{"compound": "HfFe2Al", "space_group": "Fm-3m, No. 225", "system": "-2% uniaxial strain along [110]", "method": "DFT (PBEsol)", "cell volume per atom [Å3/atom]": 13.1}
{"compound": "PtZrSnSe6", "space_group": "P-31m, No. 162", "method": "rev-vdW-DF2", "cell volume per atom [Å3/atom]": 24.1}
{"compound": "Ru3Ag2Cu2", "space_group": "I4mm", "method": "r2SCAN meta-GGA", "cell volume per atom [Å3/atom]": 14.1}
{"compound": "NiTa2F12", "space_group": "P-1, No. 2", "method": "r2SCAN+rVV10", "cell volume per atom [Å3/atom]": 12.9}
{"compound": "niobium monosulfide", "space_group": "P-6m2, No. 187", "method": "optB88-vdW", "cell volume per atom [Å3/atom]": 16.0, "experimental value": "volume 15.55 Å³/atom (diffraction)"}
{"compound": "Ba2Ag2ZnO2S2", "space_group": "I4/mmm", "method": "r2SCAN+D3(BJ)", "cell volume per atom [Å3/atom]": 18.6}
{"compound": "Mo7Ni", "space_group": "Im-3m", "method": "PET-OMat-S (machine-learned potential)", "cell volume per atom [Å3/atom]": 15.2}
{"compound": "BaRhSi", "space_group": "P213", "method": "r2SCAN meta-GGA", "cell volume per atom [Å3/atom]": 24.4}